* CHf2 (Fd-3m, cubic), no spin: r2SCAN bulk elastic modulus 153 GPa
* Ca2MnNd2NiO8 (Cmme, orthorhombic): r2SCAN (remark: 4f moments left out; the magnetic order is undecided) highest magnetic moment on any atom 2.82 μ_B, saturation magnetic polarisation Js 0.12 T, spin polarization ratio at the Fermi energy (absolute value) 14 %, lowest energy among non-FM spin configurations, referenced to FM 0.0 meV per magnetic atom
* CaF6Ge (R-3, rhombohedral): r2SCAN+U ΔSCF, scaled to measurement estimated position of the lowest-energy 4f–5d absorption of trivalent cerium 4.54 eV
* ordered Cd0.25Zn0.75Se (110) surface (P-43m, cubic): r2SCAN+rVV10 electron affinity Eea calculated with a semilocal XC functional 4.38 eV, ionization potential (semilocal DFT) 5.95 eV
* Nb4SiTe4 (Pbam, orthorhombic): r2SCAN+rVV10 formation enthalpy -0.7 eV per atom
* MnFeGa2 (P4/mmm): r2SCAN modulus of rigidity 64 GPa, elastic modulus 164 GPa
* Hg2P4SiSn (I-4, tetragonal), C_i: r2SCAN (remark: may include the filling of a band, with the framework broken) binding energy (BE) of one additional C atom -3.42 eV
* Co4In3Sn (R-3m, rhombohedral): r2SCAN bulk elastic modulus 136 GPa
* TiGe4O10 (P-1): r2SCAN formation enthalpy -2.1 eV per atom
* AlTi3 (P63/mmc, hexagonal): r2SCAN average volume per atom 17 A^3/atom [experimental value: volume = 16.72 Å³/atom (300 K, diffraction)]
* CdCu2GeS3Te (Cm, monoclinic): r2SCAN+rVV10 modulus of rigidity 26 GPa, elastic modulus 71 GPa
* wurtzite InSb (10-13) surface: r2SCAN+rVV10 surface formation energy 0.6 J m⁻²
* Ba2Y2O5 (C2/m), Mn on Y's site: the study of a defect (r2SCAN, against HSE06's band edges) E_form (mid-gap Fermi level, growth conditions favoring the defect) 1.79 eV
* AcAgBi2 (P4/nmm): r2SCAN+rVV10 computed Eg 0.0 eV
* Pb15SbSe16 (Im-3m, cubic): r2SCAN+rVV10 modulus of rigidity 23 GPa, elastic modulus 61 GPa
* YInTe2 (R-3m): HSE06 computed Eg 0.2 eV
* AgS2Y4 (R-3m, rhombohedral): r2SCAN average volume per atom 25 A^3/atom
* Tl4SnI6 (Pbam): r2SCAN+rVV10 average volume per atom 39 A^3/atom
* Hg8Zn3FeTe12 (P1): r2SCAN+rVV10 modulus of rigidity 16 GPa, elastic modulus 43 GPa
* CdO5Se2 (C2/c, monoclinic): r2SCAN total magnetic moment per atom 0.0 Bohr magnetons per atom
* CaPtSn (Pnma), (101) surface: r2SCAN workfunction 3.1 eV
* AlSiZr4 (I422, tetragonal): r2SCAN modulus of rigidity 74 GPa, elastic modulus 184 GPa
* BaBiCeO6Sr (P-1, triclinic): r2SCAN+rVV10 elongation of the Wulff shape 1.11, flatness of the minimum-surface-energy crystal shape 1.12, largest {hkl} Wulff area fraction 23 %, area-averaged γ of the equilibrium crystal shape (ECS) 0.84 J m⁻², 5 nm particle formation energy -2.635 eV per atom
* Al4Os3Pt (104) surface (P4/mmm, tetragonal): r2SCAN surface formation energy 2.4 J m⁻²
* CaF6Sr2 (Immm, orthorhombic): a hybrid's calculation of manganese's light (HSE06 ΔSCF on r2SCAN+U's structure, scaled to measurement) emission energy Eem of Mn²⁺ 2.417 eV
* HP8Zr24 (100) surface (P2, monoclinic): r2SCAN+rVV10 workfunction 3.4 eV
* N3SnY4 (P63/mmc, hexagonal): r2SCAN modulus of rigidity 86 GPa, elastic modulus 210 GPa
* Ac2InTe (Cmcm, orthorhombic): r2SCAN+rVV10 ρ 7.84 g cm⁻³, energy above the lowest-energy combination of other phases 3 meV per atom, atomisation energy per atom 4.39 eV per atom, N(EF) 0.34 per eV per atom
* K2PdSe2 (Immm, orthorhombic): r2SCAN modulus of rigidity 16 GPa, elastic modulus 42 GPa
* orthorhombic Ca2Si: r2SCAN+rVV10 elongation of the Wulff shape 1.02, flatness of the minimum-surface-energy crystal shape 1.025, largest {hkl} Wulff area fraction 15 %, area-averaged γ of the equilibrium crystal shape (ECS) 0.92 J m⁻², 5 nm particle formation energy -0.361 eV per atom, sphericity of the equilibrium crystal shape 0.96
* C3Ta2Ti (P-3m1, trigonal): r2SCAN formation enthalpy -0.8 eV per atom
* Cd2O8Ti3 (11-20) surface (P63mc, hexagonal): r2SCAN surface formation energy 0.9 J m⁻²